Computed values

1. TaWMo2Se8 (Pmm2), +2% biaxial strain in the (010) plane: PBE+D3(BJ) lattice constant a 3.384 Å, lattice constant b 12.54 Å, lattice constant c 5.869 Å, density 7.926 g/cm³, mean distance to the nearest neighbour 2.554 Å, shortest distance from W to its first shell of neighbours 2.548 Å
2. GeSi5 (C2/m), +2% uniaxial strain along [010], other dimensions held: HSE06 calculated smallest direct gap 1.306 eV
3. rock-salt AgCl (Fm-3m): PBEsol volume 20.2 Å³/atom; vs experiment: volume 21.33 Å³/atom (diffraction)
4. GaP (R-3m), at 8 GPa: r2SCAN+D3(BJ) mean electron effective mass 0.28 m_e; vs experiment: GaP (F-43m): electron mass 0.25 m_e (n-type, cyclotron mass, B along [100], pulsed-field cyclotron resonance)
5. Ni3FeS8 (R-3): PBEsol density of states within about 0.4 eV of the Fermi level 0.687 states/eV per atom
6. AuAgTi6 (I4/mmm): WC density of states within about 0.4 eV of the Fermi level 1.581 states/eV per atom, spin polarisation near the Fermi level -0.96 %, largest spin moment on one atom 0.098 μB
7. SnCdGe2N4 (Cm): PBE calculated band gap 0.25 eV
8. AlAs, +2% biaxial strain in the (111) plane: PBEsol volume 23.6 Å³/atom; vs experiment: unstrained AlAs (F-43m): volume 22.67 Å³/atom (diffraction)
9. ZnCdTe2 (R3m), +2% biaxial strain in the (0001) plane: bond-order (force field) lowest optical phonon at the zone centre (negative if imaginary) 62.66 cm⁻¹
10. MoWS2Te2, two-dimensional (2D) nanosheet: PBE (remark: doubtful) electron affinity 3.20 eV
11. HfWCr2N4 (P3m1): PBE (remark: doubtful: it includes the strain energy of another functional's geometry) formation energy -0.57 eV/atom
12. YScIn2N4 (Pm), +3% biaxial strain in the (001) plane: r2SCAN lattice constant a 5.903 Å, lattice constant b 3.439 Å, lattice constant c 10.76 Å, density 6.476 g/cm³, mean distance to the nearest neighbour 2.346 Å, shortest distance from In to its first shell of neighbours 2.324 Å